{"compound": "AuAg2AsO4", "space_group": "I-42m", "method": "SevenNet-l3i5 (machine-learned potential)", "remark": "without LO-TO splitting", "highest phonon wavenumber at q = 0 (without LO–TO splitting) [cm⁻¹]": 692}
{"compound": "barium nickel fluoride", "space_group": "Cmc21", "system": "-0.75% uniaxial strain along [100]", "method": "vdW-DF", "remark": "doubtful", "conduction-band effective mass [m_e]": 1.82}
{"compound": "La2ScGaO6", "space_group": "P21/c", "system": "on the lattice of La2ScInO6", "method": "r2SCANh", "computed bandgap [eV]": 5.6}
{"compound": "GeTe", "space_group": "P63mc", "method": "rVV10", "computed bandgap [eV]": 0.4, "experiment": "GeTe (distorted rock salt, R3m): band gap = 0.6 eV"}